Simulation summary

[MGGAC] NaTi₂Cl₆ (space group P3̄1m), neutral O interstitial (Oᵢ), calculated in a cell of 27 atoms: computed largest energy gap near the Fermi level = 1.624 eV, computed gap between the highest occupied and lowest unoccupied levels = 0.378 eV
[MACE-MPA-0 (machine-learned potential)] beta-CsPbBr₃: volume per atom = 42 A^3/atom [observed: CsPbBr3 (Pnma): volume 39.83 Å³/atom (diffraction)]
[DFT (PBEsol)] RbMgCl3 (space group Pm-3m), Sb substituting for Mg, 1 in 7: net magnetic moment of the simulation cell (spin only) = 1 μB, maximum spin magnetic moment on a single atom = 0.390 μB
[PET-OMAD-S (machine-learned potential)] Ag₄Cu₃ (space group R3̄m), neutral N interstitial (Nᵢ), 28-atom cell, Cu-rich growth conditions: ΔEf = 0.9 eV